First-principles data

Within LDA (VWN), Sc2ZrAs3 (#139) is found to have a N(E) within ~0.2 eV of E_F of 0.311 states/eV per atom.
Within PBEsol, VFeCoGa (#216) (uniaxially strained by -1.6% along [001]) is found to have a N(E) within ~0.2 eV of E_F of 0.812 states/eV per atom, a mean magnitude of the group velocity on the Fermi surface of 1.482 10⁵ m/s, a spin polarisation of the electronic states near the Fermi level of 78.05 %, a maximum local spin moment of 0.539 μ_B, a MCA energy (positive for easy-axis anisotropy) of -0.008 meV/atom and a magnetocrystalline anisotropy energy density (positive for an easy axis) of -0.116 MJ/m³.
CrCo2 (#63) (+2% biaxial strain parallel to (001), zero out-of-plane strain) was studied in r2SCAN, where its N(E) within ~0.2 eV of E_F equals 1.110 states/eV per atom, its strain-induced change in total energy equals 16.98 meV/atom and its average in-plane stress (tensile positive) equals 12.45 GPa.
Within PBEsol, Pd3Sn (#225) (in the Cu3Sn lattice) is found to have a N(E) within ~0.2 eV of E_F of 0.364 states/eV per atom and a mean magnitude of the group velocity on the Fermi surface of 9.287 10⁵ m/s.
Within SCAN+rVV10, VNi2Si (P21/m) is found to have a N(E) within ~0.2 eV of E_F of 0.607 states/eV per atom.
TiPt2Al (#123) (biaxially strained by -3% in the (001) plane) was studied in rev-vdW-DF2, where its N(E) within ~0.2 eV of E_F equals 0.533 states/eV per atom, its mean magnitude of the group velocity on the Fermi surface equals 4.434 10⁵ m/s and its average in-plane stress (tensile positive) equals -7.398 GPa.
CrIr3Ru2 (#38) (uniaxially strained by -1% along [010]) was studied in r2SCAN, where its N(E) within ~0.2 eV of E_F equals 0.737 states/eV per atom, its strain-induced change in total energy equals 2.608 meV/atom and its uniaxial stress (tension positive) equals -5.982 GPa.
RbTmSe2 (#166) was studied in PBEsol, where its N(E) within ~0.2 eV of E_F equals 2.251 states/eV per atom, its mean magnitude of the group velocity on the Fermi surface equals 0.549 10⁵ m/s, its spin polarisation of the electronic states near the Fermi level equals -90.36 % and its maximum local spin moment equals 1.587 μ_B.
Within mBEEF, TaNb4TiC3 (Cm) is found to have a N(E) within ~0.2 eV of E_F of 0.315 states/eV per atom.
Cd2SnSe3 (#164) was studied in r2SCAN, where its N(E) within ~0.2 eV of E_F equals 0.078 states/eV per atom.
Ti2VNi3 (#166) (uniaxially strained by -1% along [1-100]) was studied in r2SCAN, where its N(E) within ~0.2 eV of E_F equals 1.255 states/eV per atom, its strain-induced change in total energy equals 0.960 meV/atom and its uniaxial stress (tension positive) equals -2.479 GPa.
Mg3La3Pt2Ag (#189) was studied in HSE03, where its N(E) within ~0.2 eV of E_F equals 0.612 states/eV per atom.
Ca3ZnO (#221) was studied in HISS, where its N(E) within ~0.2 eV of E_F equals 0.408 states/eV per atom.
FeCo2PtN (#123) (under an applied pressure of 12 GPa) was studied in LDA, where its N(E) within ~0.2 eV of E_F equals 0.993 states/eV per atom, its spin polarisation of the electronic states near the Fermi level equals -39.62 % and its maximum local spin moment equals 2.341 μ_B.
When NpSe (Fm-3m) is measured, the ordered moment is 1.3 μB (for Np). NpSe (#225) was studied in LDA+SOC, where its N(E) within ~0.2 eV of E_F equals 3.013 states/eV per atom, its maximum local spin moment equals 2.947 μ_B and its highest atom-resolved orbital moment m_L in absolute value equals 3.042 μ_B.
Within r2SCAN, Y3ScGeBiTe2 (Pm) is found to have a N(E) within ~0.2 eV of E_F of 0.308 states/eV per atom.